trigonal RuCoBaO6 in P312, #149 / r2SCAN+U / pressure derivative of the band gap -7.0 meV/GPa / calculated slope of Eg versus the natural logarithm of volume 0.65 eV / calculated volume deformation potential of the minimum direct band gap -0.24 eV / logarithmic volume derivative of the magnetic moment 0.14 / bulk modulus under hydrostatic loading 93.0 GPa
Ta2S3 in P6322 / r2SCAN / pressure derivative of the band gap -3.4 meV/GPa / calculated slope of Eg versus the natural logarithm of volume 0.40 eV / calculated volume deformation potential of the minimum direct band gap 3.20 eV / logarithmic volume derivative of the magnetic moment 0.75 / bulk modulus under hydrostatic loading 116 GPa
C12H14N2O3 in P-1 / r2SCAN+rVV10 / pressure derivative of the band gap -67.7 meV/GPa / calculated slope of Eg versus the natural logarithm of volume 0.88 eV / calculated volume deformation potential of the minimum direct band gap 0.92 eV / bulk modulus under hydrostatic loading 12.9 GPa
triclinic C24H22Na2O12P4 in P-1, #2 / r2SCAN+rVV10 / pressure derivative of the band gap -48.1 meV/GPa / calculated slope of Eg versus the natural logarithm of volume 1.12 eV / calculated volume deformation potential of the minimum direct band gap 0.88 eV / bulk modulus under hydrostatic loading 23.4 GPa
monoclinic InAu2NiO6 in C2/c, #15 / r2SCAN+U / pressure derivative of the band gap 21.8 meV/GPa / calculated slope of Eg versus the natural logarithm of volume -2.71 eV / calculated volume deformation potential of the minimum direct band gap -3.54 eV / logarithmic volume derivative of the magnetic moment 1.36 / bulk modulus under hydrostatic loading 124 GPa
monoclinic antimony selenide (Sb2Se3) in P2_1/c, #14 / r2SCAN+rVV10 / pressure derivative of the band gap -272 meV/GPa / calculated slope of Eg versus the natural logarithm of volume 4.50 eV / calculated volume deformation potential of the minimum direct band gap 4.58 eV / bulk modulus under hydrostatic loading 16.5 GPa; vs expt.: Sb2Se3 (Pnma): pressure slope of the gap -140 meV/GPa, bulk modulus 32.7 GPa (powder, pressure-volume equation of state)
triclinic NiCa2SbO6 in P-1, #2 / r2SCAN+U / pressure derivative of the band gap -4.8 meV/GPa / calculated slope of Eg versus the natural logarithm of volume 0.72 eV / calculated volume deformation potential of the minimum direct band gap 0.35 eV / logarithmic volume derivative of the magnetic moment 1.98 / bulk modulus under hydrostatic loading 149 GPa
monoclinic SnGaBrCl4 in C2/m, #12 / r2SCAN+rVV10 / pressure derivative of the band gap -23.1 meV/GPa / calculated slope of Eg versus the natural logarithm of volume 0.27 eV / calculated volume deformation potential of the minimum direct band gap 0.11 eV / bulk modulus under hydrostatic loading 11.8 GPa
tetragonal thorium nitride bromide (ThNBr) in P4/nmm, #129 / r2SCAN+rVV10 / pressure derivative of the band gap -68.4 meV/GPa / calculated slope of Eg versus the natural logarithm of volume 2.91 eV / calculated volume deformation potential of the minimum direct band gap 3.87 eV / bulk modulus under hydrostatic loading 42.6 GPa
β-boron suboxide / r2SCAN / pressure derivative of the band gap 11.0 meV/GPa / calculated slope of Eg versus the natural logarithm of volume -2.56 eV / calculated volume deformation potential of the minimum direct band gap -2.46 eV / bulk modulus under hydrostatic loading 234 GPa; vs expt.: B6O (R-3m): bulk modulus 228 GPa
cubic AlIrNiZr in F-43m, #216 / r2SCAN / pressure derivative of the band gap -0.8 meV/GPa / calculated slope of Eg versus the natural logarithm of volume 0.16 eV / calculated volume deformation potential of the minimum direct band gap 0.39 eV / logarithmic volume derivative of the magnetic moment 0.91 / bulk modulus under hydrostatic loading 192 GPa
SrP3 in C2/m / r2SCAN / pressure derivative of the band gap -46.2 meV/GPa / calculated slope of Eg versus the natural logarithm of volume 2.33 eV / calculated volume deformation potential of the minimum direct band gap 2.33 eV / bulk modulus under hydrostatic loading 50.5 GPa